Simulation summary

| Formula | Symmetry | Case | experimental value | Method | Calculated VBM–CBM gap [eV] |
|---|---|---|---|---|---|
| Sr2MgH6 | P-3m1, No. 164 | - | - | PBE0@PBE | 4.4 |
| Lu2AlGaB8 | Amm2 | - | - | DFT-LDA | 0.0 |
| lead fluoride (PbF2) | P212121, No. 19 | (001)-oriented surface, 8.0 Å thick layer | bulk PbF2 (phase not stated): band gap 5.8 eV (300 K) | HSEsol | 5.7 |
| germanium dioxide (GeO2) | P6422, No. 181 | - | GeO2 (rutile, P42/mnm): band gap 4.68 eV (10 K, optical absorption) | DFT (PBE) | 3.0 |
| Pb5S3Se2 | Immm, No. 71 | - | - | HSEsol | 0.8 |
| α-quartz silica | - | (0001)-oriented surface, 5.5 Å thick layer | bulk SiO2 (quartz, P3121): band gap 9.0 eV (approximate) | HSE06@PBE | 5.3 |
| LuInO3 | R-3, No. 148 | - | - | DFT (PBEsol) | 2.6 |
| B1 calcium selenide | - | - | band gap 3.85 eV (NaCl type, single crystal, 2 K, indirect, X conduction band to Γ valence band) | GW (G0W0 from PBEsol) | 3.4 |
| Ca2VN3 | C2/c, No. 15 | - | - | r2SCAN meta-GGA | 2.0 |
| beta-lead(II) oxide | Pbcm, No. 57 | - | band gap 2.67 eV (orthorhombic, 300 K, indirect) | r2SCAN meta-GGA | 2.3 |
| SrAgSF | P4/nmm | (100) surface, 6.1 Å film | - | rev-vdW-DF2 | 0.5 |
| Ag2AlGaTe4 | I-4, No. 82 | - | - | PBE0@PBE | 2.0 |